Computed values

## Pt3TeSSe4 in P3m1, No. 156, -1% biaxial strain in the (0001) plane
HSE06+D3(BJ) results
remark: doubtful: it relaxed to a cell whose proportions differ from the given one's by over 8%
cell volume per atom: 19.2 Å^3/atom

## Pt2Pb3Se2Te3 in R3m, No. 160
SevenNet-l3i5 (machine-learned potential) results
cell volume per atom: 27.0 Å^3/atom

## HfMnAu4 in C2/m
SevenNet-l3i5 (machine-learned potential) results
cell volume per atom: 18.1 Å^3/atom

## YSO in Cmce, No. 64
SG4 results
cell volume per atom: 16.0 Å^3/atom

## Cs2LiScCl6 in Fm-3m, No. 225
PET-OMAD-S (machine-learned potential) results
cell volume per atom: 26.1 Å^3/atom
experimental value: Cs2LiScCl6 (R-3m): volume = 27.66 Å³/atom (diffraction)

## Mg2Ta2O7 in Fd-3m, No. 227
MS1 results
cell volume per atom: 12.1 Å^3/atom

## Ni4SnSiO8 in F-43m, at 4 GPa
LDA+U results
cell volume per atom: 9.4 Å^3/atom

## TaNb3C3 in R3m, No. 160
MS0 results
cell volume per atom: 12.3 Å^3/atom

## C15b ZrCu5
r2SCAN meta-GGA results
cell volume per atom: 13.2 Å^3/atom

## LiAg2SbS4 in I-4
GGA-PBEsol results
cell volume per atom: 22.5 Å^3/atom

## Sc2MgSe4 in R3m
DFT-LDA results
cell volume per atom: 25.0 Å^3/atom

## Ti4ZnInN2 in P-6m2, No. 187
GGA-PBEsol results
cell volume per atom: 13.4 Å^3/atom